DFT results

SrSiTaVO8 (space group No. 143)
functional: PET-OMat-S (machine-learned potential)
lowest zone-center optical phonon frequency (negative if imaginary): -40.27 cm^-1

NaO2Cl (space group No. 63)
functional: LDA
effective mass of electrons: 0.60 m0

dinickel germanide (Ni2Ge) (space group No. 194), -1.6% [11-20] uniaxial strain
functional: r2SCAN
c-axis lattice parameter: 5.038 Å
theoretical density: 9.161 g cm⁻³
average nearest-neighbor distance ⟨d_NN⟩: 2.365 Å
shortest Ge–X distance (X in the first shell): 2.288 Å
largest Ge–ligand distance in the first coordination shell: 2.681 Å
average transverse strain: 0.685 %
measured: unstrained Ni2Ge (NiAs type, P63/mmc): a = 3.95, c = 5.04 Å (composition may deviate from nominal)

W4IrPt3 (space group No. 42), +0.8% [010] uniaxial strain
functional: PET-OMat-S (machine-learned potential)
strain energy per atom: 1.555 meV/atom
uniaxial stress (tension positive): 3.974 GPa

Ga3BN2P2 (space group No. 156)
functional: SevenNet-l3i5 (machine-learned potential)
C44: 26.71 GPa
Poisson's ratio from the Hill-averaged bulk and shear moduli: 0.340
theoretical Vickers hardness (H_v, empirical model): 4.947 GPa
v_L (polycrystal): 5.351 km s⁻¹
polycrystalline transverse sound velocity: 2.632 km s⁻¹
Debye characteristic temperature from elastic data: 368.6 K

La2MgN3 (space group Immm)
functional: r2SCAN
N(E) within ~0.2 eV of E_F: 0.869 states/eV per atom

Lu4ScGa5 (space group No. 123)
functional: PBEsol
N(E) within ~0.2 eV of E_F: 0.442 states/eV per atom

AsSe2 (space group No. 12), pressurized to 4 GPa
functional: rev-vdW-DF2
mean atomic volume: 22 A^3/atom

NbZr2Ru4Ge2Si2 (space group No. 71)
functional: PBEsol
N(E) within ~0.4 eV of E_F: 0.576 states/eV per atom
G_VRH: 90.05 GPa
Young's modulus E in the Hill approximation: 235.7 GPa
Poisson's ratio from the Hill-averaged bulk and shear moduli: 0.309
v_L (polycrystal): 6.150 km s⁻¹
polycrystalline transverse sound velocity: 3.235 km s⁻¹

KLi2AcBi2 (space group No. 164)
functional: r2SCAN
theoretical bandgap energy: 1.0 eV

Ba2CoOsO6 (space group No. 123), P4/mmm-ordered, unlike-pair fraction 67%
functional: r2SCAN
remark: doubtful
energy relative to the ordered Fm-3m structure: 11.11 meV/atom

NbRuCo (space group No. 194)
functional: HSE06
lowest zone-center optical phonon frequency (negative if imaginary): 122.5 cm^-1

diarsenic trisulfide (As2S3) (space group No. 2), +1.5% [010] uniaxial strain
functional: r²SCAN+D3(BJ)
mean atomic volume: 25 A^3/atom
measured: unstrained As2S3 (P-1): volume 24.42 Å³/atom (diffraction)

Nb4ZrC4 (space group No. 87), same cell size and shape as Hf4ZrC4
functional: PBEsol
N(E) within ~0.2 eV of E_F: 0.464 states/eV per atom

TiZr2Se3Te2S (space group No. 8)
functional: LDA
N(E) within ~0.2 eV of E_F: 0.261 states/eV per atom

SrCaO2 (space group No. 164)
functional: MACE-MPA-0 (machine-learned potential)
C44: 28.77 GPa
Poisson's ratio from the Hill-averaged bulk and shear moduli: 0.283
v_L (polycrystal): 6.154 km s⁻¹
polycrystalline transverse sound velocity: 3.386 km s⁻¹
Debye characteristic temperature from elastic data: 446.7 K